Within HSE06, Na2P4Si2Zn in P-4m2 is found to have a calculated minimum direct band gap of 1.02 eV.
Within r²SCAN, AuBiO2 in P2/c is found to have a cell volume per atom of 19.2 Å3/atom.
Ba4O10Sn3 in I4/mmm was studied in HSE06 with spin-orbit coupling where it matters, at 300 K, where its electron density-of-states effective mass (HSE06) equals 0.37 m0.
Within a hybrid's calculation of manganese's light (HSE06 ΔSCF on r²SCAN+U's structure, scaled to measurement), Cd4MgS5 in I-4 is found to have a luminescence energy of divalent manganese of 2.16 eV.
Within r²SCAN, NPaTe in P4/nmm is found to have an enthalpy of formation of -1.78 eV atom⁻¹.
Al7Cr8O48PoSb8 in Cmm2 was studied in r²SCAN+U, where its mass per unit volume equals 5.76 g/cm³, its energy above the convex hull of competing phases equals 47 meV/atom and its Fermi-level density of states equals 0.19 per eV per atom.
The (230) face of BBe2N4P in Pc was studied in r²SCAN, where its specific surface energy equals 1.64 J/m2.
The (112) face of AuCaCoPt4Sn in P4/mmm was studied in r²SCAN, where its ΔE_ads of undissociated H2O at the r²SCAN level equals -0.85 eV.
In the lab, Ag3Sb (Pmmn) shows a volume of 19.03 Å³/atom (diffraction). Ag3Sb in Pmmn was studied in r²SCAN, where its cell volume per atom equals 19.5 Å3/atom.
Within r²SCAN, Tl4Ru4O13 in R-3m is found to have a mass per unit volume of 8.83 g/cm³, an energy above the convex hull of competing phases of -2 meV/atom, an E_coh of 4.41 eV atom⁻¹ and a Fermi-level density of states of 0.20 per eV per atom.
Be2SSe3Zn2 in Pmn21 was studied in r²SCAN, where its mass per unit volume equals 4.55 g/cm³ and its E_coh equals 3.56 eV atom⁻¹.
GdNbO6Ti in Pnc2 was studied in r²SCAN, where its B0 equals 163 GPa.
Be6CdH12 in R-3 was studied in r²SCAN+rVV10, where its electron density-of-states effective mass equals 2.68 m0, its DOS effective mass md* for holes equals 2.48 m0, its closest approach in energy of the next band to the lowest conduction band in the vicinity of the CBM equals 0.50 eV, its electron effective mass in the lightest direction equals 0.40 m0, its effective electron mass mn* in the direction of largest mass equals 0.77 m0 and its absolute CBM offset between spin channels equals 0.00 eV.
In the lab, BeFeSi (Γ) shows a density of 5.13 g/cm³. BeFeSi in I4mm was studied in r²SCAN, where its mass per unit volume equals 5.40 g/cm³, its energy above the convex hull of competing phases equals 17 meV/atom and its E_coh equals 4.63 eV atom⁻¹.
NTa2Zn2 in P-3m1 was studied in r²SCAN, where its net spin moment equals 0.00 μB per atom.
Al7Ru5Zn in Cmmm was studied in r²SCAN, where its mean formation energy of a set of vacancies equals 0.71 eV.